1. B2 W0.5Mo0.5 (Pm-3m, cubic), +1% biaxial strain in the (001) plane: SevenNet-0 (machine-learned potential) V/N 16 A^3/atom
2. Li2ZnGeS4 (I-42m): SevenNet-l3i5 (machine-learned potential) V/N 20 A^3/atom; vs experimental value: Li2ZnGeS4 (Pc): volume = 19.84 Å³/atom (296 K, diffraction)
3. Rh7Sn3 (C2/m), +3% uniaxial strain along [010], other dimensions held: r2SCAN average nearest-neighbor distance ⟨d_NN⟩ 2.711 Å, shortest Sn nearest-neighbour distance 2.636 Å, d_max from Sn to its first coordination shell 3.277 Å
4. Sc2BiSe (Pmmn): PET-MAD-S 1.6 (machine-learned potential) B_0 66 GPa